DFT results

PbSe (lead selenide) (Cmcm) | r2SCAN meta-GGA | formation energy from the elements: -0.64 eV atom⁻¹ [experimental value: PbSe (Fm-3m): formation enthalpy -99.26 kJ/mol (powder, oxide-melt solution calorimetry)]